According to DFT-HSE06, rhombohedral GeTe has a calculated lowest direct band-gap energy E_dir of 1.011 eV.
According to rVV10, C₁₈H₁₀Cl₂O₂S₂ in P1̄ has a calculated lowest direct band-gap energy E_dir of 1.245 eV. In experiments on C18H10Cl2O2S2 (P-1), the optical gap is 2.08 eV (295 K, optical spectroscopy).